| compound | symmetry | case | functional | result | experiment |
|---|---|---|---|---|---|
| WAlO4 | C2/m | -1% biaxial strain in the (010) plane | HSE06 hybrid DFT | atomic volume 9.7 A^3/atom | unstrained WAlO4 (C2/m): volume 9.78 Å³/atom (diffraction) |
| Al3AsIn3P5 | P3m1, No. 156 | - | HSE12 | calculated electronic band gap 1.86 eV | - |
| FeSc | Pm-3m, No. 221 | - | r2SCAN+SOC | total magnetic moment per atom 0.76 μB/atom | - |
| AlB | R3m, No. 160 | - | GGA-PBEsol | density of electronic states g(E) within roughly 0.2 eV on either side of the Fermi level 0.197 states/eV per atom; mean magnitude of the group velocity on the Fermi surface 11.44 10⁵ m/s; direction-averaged Drude plasma frequency 8.283 eV; free-carrier plasma energy in the ab plane 7.854 eV; Drude plasma frequency for light polarized along c 9.080 eV; direction-averaged ρλ 9.071 10⁻¹⁶ Ω m² | - |